At the hybrid DFT (HSE06) level, manganese tungsten oxide (MnWO4) [No. 63] shows a theoretical least direct gap of 4.69 eV and a theoretical band gap with spin-orbit coupling of 4.58 eV.
According to hybrid DFT (HSE06), SbTeI [No. 12] has a theoretical least direct gap of 1.62 eV, a theoretical band gap with spin-orbit coupling of 1.05 eV and a theoretical least direct gap with spin-orbit coupling of 1.38 eV. In experiments on SbTeI (phase not stated), the optical gap is 1.25 eV (along c, E parallel to c).
At the hybrid DFT (HSE06) level, K2TmSbTe4 [No. 10] (remark: 4f levels left out) shows a theoretical least direct gap of 1.79 eV, a theoretical band gap with spin-orbit coupling of 1.60 eV and a theoretical least direct gap with spin-orbit coupling of 1.61 eV.
At the hybrid DFT (HSE06) level, Sr2CuGaO3S [No. 129] shows a theoretical least direct gap of 2.06 eV and a theoretical band gap with spin-orbit coupling of 2.05 eV. When it is measured, the band gap is 2.43 eV (powder, diffuse reflectance).
According to hybrid DFT (HSE06), Cs5AsS4Br2 [Amm2] has a theoretical least direct gap of 3.40 eV and a theoretical band gap with spin-orbit coupling of 3.37 eV.
According to hybrid DFT (HSE06), calcium gallium fluoride (CaGaF5) [No. 15] has a theoretical least direct gap of 8.46 eV and a theoretical band gap with spin-orbit coupling of 8.46 eV.
According to hybrid DFT (HSE06), cesium lithium plutonium chloride (CsLiPuCl5) [No. 15] has a theoretical least direct gap of 3.46 eV.
At the hybrid DFT (HSE06) level, sodium plutonium iodide (NaPuI4) [No. 12] shows a theoretical least direct gap of 2.84 eV.